DFT results

compound; space group; system; theory; remark; result; lab value
trigonal Al1 Ga1 P2; P3m1, no. 156; -; PBEsol on HSE06 bands+SOC; -; "mean mobility of electrons over crystal directions at 300 K 405.4 cm²/Vs; electron mobility perpendicular to the c axis at 300 K 394.9 cm²/Vs; c-axis electron mobility at 300 K 426.3 cm²/Vs; isotropically averaged hole mobility (T = 300 K) 167.1 cm²/Vs; mobility of holes in the c direction at 300 K 116.7 cm²/Vs"; -
tetragonal C4 Si3 Ti1; P-4m2, no. 115; -2% biaxial strain in the (001) plane; PBEsol on HSE06 bands+SOC; -; "mean mobility of electrons over crystal directions at 300 K 50.62 cm²/Vs; average electron mobility in the strained plane at 300 K 41.80 cm²/Vs; isotropically averaged hole mobility (T = 300 K) 280.5 cm²/Vs; mean in-plane hole mobility at 300 K (plane of strain) 251.1 cm²/Vs; out-of-plane hole mobility at 300 K (normal to the strain plane) 339.2 cm²/Vs"; -
cubic lithium sulfide; -; +1.5% shear strain between [110] and [001]; PBEsol on HSE06 bands+SOC; -; mean mobility of electrons over crystal directions at 300 K 128.3 cm²/Vs; -
rhombohedral Al1 N2 Sc1; R3m, no. 160; +1.6% uniaxial strain along [1-100]; PBEsol on HSE06 bands+SOC; -; "mean mobility of electrons over crystal directions at 300 K 47.85 cm²/Vs; electron mobility μe in the loading direction at T = 300 K 32.41 cm²/Vs; average electron mobility perpendicular to the stress at 300 K 55.57 cm²/Vs"; -
rhombohedral Ga1 N2 Sc1; R3m, no. 160; -; PBEsol on HSE06 bands+SOC; -; "mean mobility of electrons over crystal directions at 300 K 813.9 cm²/Vs; electron mobility perpendicular to the c axis at 300 K 896.1 cm²/Vs; c-axis electron mobility at 300 K 649.6 cm²/Vs; isotropically averaged hole mobility (T = 300 K) 32.23 cm²/Vs; μh (⊥ c, 300 K) 42.57 cm²/Vs; mobility of holes in the c direction at 300 K 11.54 cm²/Vs"; -
hexagonal Cd2 S1 Se1; P-6m2, no. 187; -; PBEsol on HSE06 bands+SOC; -; "mean mobility of electrons over crystal directions at 300 K 665.9 cm²/Vs; electron mobility perpendicular to the c axis at 300 K 686.5 cm²/Vs; c-axis electron mobility at 300 K 624.5 cm²/Vs; isotropically averaged hole mobility (T = 300 K) 24.57 cm²/Vs; μh (⊥ c, 300 K) 34.33 cm²/Vs; mobility of holes in the c direction at 300 K 5.053 cm²/Vs"; -
zinc-blende ZnS; -; -; PBEsol on HSE06 bands+SOC; -; "mean mobility of electrons over crystal directions at 300 K 463.3 cm²/Vs; average electron mobility in the strained plane at 300 K 463.3 cm²/Vs; μe,⊥(300 K) along the strain-plane normal 463.3 cm²/Vs; isotropically averaged hole mobility (T = 300 K) 47.62 cm²/Vs; mean in-plane hole mobility at 300 K (plane of strain) 47.62 cm²/Vs; out-of-plane hole mobility at 300 K (normal to the strain plane) 47.62 cm²/Vs"; electron mobility 165 cm²/(V s) (cubic, 300 K), hole mobility 10 cm²/(V s) (β, zincblende)
RbYS2; R-3m; -; PBEsol on HSE06 bands+SOC; -; "mean mobility of electrons over crystal directions at 300 K 34.94 cm²/Vs; electron mobility perpendicular to the c axis at 300 K 38.12 cm²/Vs; c-axis electron mobility at 300 K 28.57 cm²/Vs; average electron mobility in the strained plane at 300 K 38.12 cm²/Vs; μe,⊥(300 K) along the strain-plane normal 28.57 cm²/Vs"; -
rhombohedral Al1 B1 P2; R3m, no. 160; -; PBEsol on HSE06 bands+SOC; doubtful; "mean mobility of electrons over crystal directions at 300 K 462.5 cm²/Vs; c-axis electron mobility at 300 K 600.2 cm²/Vs; average electron mobility in the strained plane at 300 K 496.9 cm²/Vs; isotropically averaged hole mobility (T = 300 K) 271.1 cm²/Vs; μh (⊥ c, 300 K) 363.9 cm²/Vs; mobility of holes in the c direction at 300 K 85.52 cm²/Vs"; -
zinc-blende GaAs; F-43m; -1.2% biaxial strain in the (001) plane; PBEsol on HSE06 bands+SOC; -; "mean mobility of electrons over crystal directions at 300 K 8686 cm²/Vs; average electron mobility in the strained plane at 300 K 8772 cm²/Vs; μe,⊥(300 K) along the strain-plane normal 8512 cm²/Vs; isotropically averaged hole mobility (T = 300 K) 631.5 cm²/Vs; mean in-plane hole mobility at 300 K (plane of strain) 717.5 cm²/Vs; out-of-plane hole mobility at 300 K (normal to the strain plane) 459.5 cm²/Vs"; "unstrained GaAs (F-43m): hole mobility 400 cm²/(V s) (low field); unstrained GaAs (cubic, F-43m): electron mobility 8500 cm²/(V s) (300 K)"
tetragonal B1 Ga1 P2; P-4m2, no. 115; -; PBEsol on HSE06 bands+SOC; -; "mean mobility of electrons over crystal directions at 300 K 1191 cm²/Vs; c-axis electron mobility at 300 K 1795 cm²/Vs; μe,⊥(300 K) along the strain-plane normal 1795 cm²/Vs; isotropically averaged hole mobility (T = 300 K) 640.2 cm²/Vs; μh (⊥ c, 300 K) 594.3 cm²/Vs; mean in-plane hole mobility at 300 K (plane of strain) 594.3 cm²/Vs"; -
rock-salt CaS; Fm-3m; +0.8% biaxial strain in the (001) plane; PBEsol on HSE06 bands+SOC; -; "mean mobility of electrons over crystal directions at 300 K 75.90 cm²/Vs; average electron mobility in the strained plane at 300 K 77.38 cm²/Vs; μe,⊥(300 K) along the strain-plane normal 72.95 cm²/Vs"; -
MgO; Fm-3m; +4.5% shear strain between [001] and [110]; PBEsol on HSE06 bands+SOC; -; mean mobility of electrons over crystal directions at 300 K 291.4 cm²/Vs; unstrained MgO (Fm-3m): electron mobility 10 cm²/(V s)
rhombohedral Ga1 N4 Sc1 Y2; R-3m, no. 166; -; PBEsol on HSE06 bands+SOC; -; "mean mobility of electrons over crystal directions at 300 K 322.2 cm²/Vs; electron mobility perpendicular to the c axis at 300 K 329.1 cm²/Vs; c-axis electron mobility at 300 K 308.4 cm²/Vs; isotropically averaged hole mobility (T = 300 K) 147.3 cm²/Vs; μh (⊥ c, 300 K) 74.33 cm²/Vs; mobility of holes in the c direction at 300 K 293.1 cm²/Vs"; -
zinc-blende CdTe; F-43m; +3.6% biaxial strain in the (001) plane; PBEsol on HSE06 bands+SOC; -; "mean mobility of electrons over crystal directions at 300 K 1281 cm²/Vs; average electron mobility in the strained plane at 300 K 1269 cm²/Vs; μe,⊥(300 K) along the strain-plane normal 1304 cm²/Vs; isotropically averaged hole mobility (T = 300 K) 167.4 cm²/Vs; mean in-plane hole mobility at 300 K (plane of strain) 130.1 cm²/Vs; out-of-plane hole mobility at 300 K (normal to the strain plane) 242.0 cm²/Vs"; "CdTe (F-43m): electron mobility 1050 cm²/(V s) (300 K, undoped); unstrained CdTe (F-43m): hole mobility 100 cm²/(V s) (maximum value)"
ScInAlN3; P3m1; -; PBEsol on HSE06 bands+SOC; -; "mean mobility of electrons over crystal directions at 300 K 178.6 cm²/Vs; electron mobility perpendicular to the c axis at 300 K 185.5 cm²/Vs; c-axis electron mobility at 300 K 164.7 cm²/Vs; electron mobility μe in the loading direction at T = 300 K 164.7 cm²/Vs; average electron mobility perpendicular to the stress at 300 K 185.5 cm²/Vs; isotropically averaged hole mobility (T = 300 K) 81.98 cm²/Vs"; -
zincite (zinc oxide); -; -1% biaxial strain in the (0001) plane; PBEsol on HSE06 bands+SOC; -; "mean mobility of electrons over crystal directions at 300 K 299.9 cm²/Vs; average electron mobility in the strained plane at 300 K 316.8 cm²/Vs; μe,⊥(300 K) along the strain-plane normal 266.1 cm²/Vs"; unstrained ZnO (adamantine, P63mc): electron mobility 200 cm²/(V s) (300 K, Hall mobility)
diamond-cubic germanium; -; at 2 GPa; PBEsol on HSE06 bands+SOC; -; "mean mobility of electrons over crystal directions at 300 K 3142 cm²/Vs; isotropically averaged hole mobility (T = 300 K) 1946 cm²/Vs"; Ge (Fd-3m) at ambient pressure: electron mobility 3900 cm²/(V s) (295 K), hole mobility 1900 cm²/(V s) (bulk)
wurtzite GaN; P63mc; -; PBEsol on HSE06 bands+SOC; -; "mean mobility of electrons over crystal directions at 300 K 1597 cm²/Vs; electron mobility perpendicular to the c axis at 300 K 1656 cm²/Vs; c-axis electron mobility at 300 K 1481 cm²/Vs; average electron mobility in the strained plane at 300 K 1656 cm²/Vs; μe,⊥(300 K) along the strain-plane normal 1481 cm²/Vs; isotropically averaged hole mobility (T = 300 K) 59.89 cm²/Vs"; electron mobility 900 cm²/(V s) (bulk), electron mobility 900 cm²/(V s) (2H, 1e+16 carriers per cm³, 300 K, n-type, donor doping 1e16 cm-3), hole mobility 0.001 m²/(V s) (298 K, low field)
sphalerite zinc selenide; -; +2% biaxial strain in the (111) plane; PBEsol on HSE06 bands+SOC; -; "mean mobility of electrons over crystal directions at 300 K 738.3 cm²/Vs; average electron mobility in the strained plane at 300 K 744.9 cm²/Vs; μe,⊥(300 K) along the strain-plane normal 725.0 cm²/Vs; isotropically averaged hole mobility (T = 300 K) 95.89 cm²/Vs; mean in-plane hole mobility at 300 K (plane of strain) 55.22 cm²/Vs; out-of-plane hole mobility at 300 K (normal to the strain plane) 177.2 cm²/Vs"; "unstrained ZnSe (F-43m): electron mobility 0.054 m²/(V s) (300 K, Hall mobility, highest value); unstrained ZnSe (zincblende, F-43m): hole mobility 28 cm²/(V s) (300 K, intrinsic)"
trigonal C2 Hf1 Si1; P3m1, no. 156; +1.6% biaxial strain in the (0001) plane; PBEsol on HSE06 bands+SOC; -; "mean mobility of electrons over crystal directions at 300 K 504.8 cm²/Vs; average electron mobility in the strained plane at 300 K 702.9 cm²/Vs; μe,⊥(300 K) along the strain-plane normal 108.8 cm²/Vs"; -
trigonal ZnSiN2 (zinc silicon nitride); P3m1, no. 156; +1% biaxial strain in the (0001) plane; PBEsol on HSE06 bands+SOC; -; "mean mobility of electrons over crystal directions at 300 K 449.5 cm²/Vs; average electron mobility in the strained plane at 300 K 483.0 cm²/Vs; μe,⊥(300 K) along the strain-plane normal 382.3 cm²/Vs; isotropically averaged hole mobility (T = 300 K) 28.33 cm²/Vs; mean in-plane hole mobility at 300 K (plane of strain) 36.54 cm²/Vs; out-of-plane hole mobility at 300 K (normal to the strain plane) 11.90 cm²/Vs"; -
Zn2SeTe; P-4m2; -; PBEsol on HSE06 bands+SOC; -; "mean mobility of electrons over crystal directions at 300 K 851.3 cm²/Vs; electron mobility perpendicular to the c axis at 300 K 828.6 cm²/Vs; c-axis electron mobility at 300 K 896.8 cm²/Vs; average electron mobility in the strained plane at 300 K 828.6 cm²/Vs; μe,⊥(300 K) along the strain-plane normal 896.8 cm²/Vs; isotropically averaged hole mobility (T = 300 K) 158.2 cm²/Vs"; -
rhombohedral B2 P1 Sb1; R3m, no. 160; -; PBEsol on HSE06 bands+SOC; -; "mean mobility of electrons over crystal directions at 300 K 569.6 cm²/Vs; electron mobility perpendicular to the c axis at 300 K 554.1 cm²/Vs; c-axis electron mobility at 300 K 600.5 cm²/Vs; electron mobility μe in the loading direction at T = 300 K 600.5 cm²/Vs; average electron mobility perpendicular to the stress at 300 K 554.1 cm²/Vs"; -